Simulation summary

When Sr2CaO3 [P-3m1, trigonal] is calculated with DFT (PBE), the static permittivity is 19.5.

When Al4P2AsSb [Pmm2, orthorhombic] (+0.5% uniaxial strain along [100]) is calculated with DFT (PBE) (remark: doubtful), the static permittivity is 11.7.

When SnGeSi2O8 [P2/m, monoclinic] (+3% uniaxial strain along [010], other dimensions held) is calculated with DFT (PBE), the static permittivity is 14.7.

We ran DFT (r2SCAN) on CdZnS2 [P3m1] (-1.5% biaxial strain in the (0001) plane) and found that its static permittivity is 8.8.

When CsNaF2 [R-3m] is calculated with DFT (PBE), the static permittivity is 11.4.

When cubic perovskite BZO (at 3 GPa) is calculated with DFT (PBE) (remark: doubtful), the static permittivity is 68.3. When BaZrO3 (Pm-3m) at ambient pressure is measured, the static permittivity is 43 (ceramic, at 1 MHz).

We ran DFT (PBEsol) on LaH2F [P6/mmm, hexagonal] (-3% uniaxial strain along [11-20]) and found that its static permittivity is 15.2.

When YScIn2N4 [R-3m, rhombohedral] (-1.5% uniaxial strain along [11-20]) is calculated with DFT (r2SCAN), the static permittivity is 40.8.

We ran DFT (PBEsol) on HfSiO4 [P-6m2] (+2% biaxial strain in the (10-10) plane) and found that its static permittivity is 3.9. In the lab, unstrained HfSiO4 (I41/amd) shows a static permittivity of 9.71 (powder, LCR meter at 1 MHz).

When SnSi7C8 [P3m1] is calculated with DFT (PBEsol), the static permittivity is 11.0.

When PbF2 [Fm-3m] is calculated with DFT-LDA, the static permittivity is 24.3. Experimentally, it has a static permittivity of 29.3 (cubic, temperature doubtful, printed as about 20 K).

When barium zinc oxysulfide [Cmcm, orthorhombic] is calculated with DFT (PBEsol), the static permittivity is 16.5.